At the DFT-PBEsol level, BaSi2O5 (barium disilicate) (No. 12) shows a formation energy from the elements of -2.79 eV atom⁻¹. In the lab, BaSi2O5 (Pnma) shows a formation enthalpy of -2553.1 kJ/mol (298 K).
According to PET-OMAD-S (machine-learned potential), Al2InSb2As (No. 44) has a formation energy from the elements of -0.16 eV atom⁻¹.
According to DFT-PBE, Ta2LaLuO8 (No. 3) has a formation energy from the elements of -3.23 eV atom⁻¹.
At the PET-OMat-S (machine-learned potential) level, breithauptite (nickel antimonide) (starting from the P63/mmc structure) shows a formation energy from the elements of -0.26 eV atom⁻¹. Measurements on NiSb (P63/mmc) find a formation enthalpy of -70.61 kJ/mol (powder, 298 K, high-temperature direct synthesis calorimetry).
According to DFT-r2SCAN, NiPtV (No. 44) (remark: doubtful: it includes the strain energy of another functional's geometry) has a formation energy from the elements of -0.45 eV atom⁻¹.
At the DFT-PBE level, VTaSe5 (No. 6) (remark: doubtful: it includes the strain energy of another functional's geometry) shows a formation energy from the elements of -0.41 eV atom⁻¹.
According to PBE+D3(BJ), Ga2SeS (No. 160) has a formation energy from the elements of -0.64 eV atom⁻¹.
At the DFT-PBEsol level, Sn2RbAsBr2 (No. 187) shows a formation energy from the elements of -0.77 eV atom⁻¹.
According to r2SCAN+rVV10, RuW3CN3 (No. 156) has a formation energy from the elements of -0.06 eV atom⁻¹.
At the PET-OMat-S (machine-learned potential) level, KCu2Se2 (No. 139) shows a formation energy from the elements of -0.54 eV atom⁻¹.
At the vdW-DF-cx level, ferroelectric LiNbO3 (R3c) (remark: doubtful: it includes the strain energy of another functional's geometry) shows a formation energy from the elements of -2.76 eV atom⁻¹. When it is measured, the formation enthalpy is -1338 kJ/mol.
At the vdW-DF-cx level, MoTaSe3Te (No. 156) shows a formation energy from the elements of -0.60 eV atom⁻¹.
According to DFT-PBEsol, ZnPbSe2 (No. 160) has a formation energy from the elements of -0.42 eV atom⁻¹.
At the DFT-r2SCAN level, GaAl5Sb6 (P3m1) (remark: doubtful: it includes the strain energy of another functional's geometry) shows a formation energy from the elements of -0.27 eV atom⁻¹.
At the PET-OMAD-S (machine-learned potential) level, Cu2BiSb (P-6m2) shows a formation energy from the elements of 0.04 eV atom⁻¹.
According to DFT-r2SCAN, D022 GaMn3 (No. 139) (remark: doubtful: it includes the strain energy of another functional's geometry) has a formation energy from the elements of -0.15 eV atom⁻¹.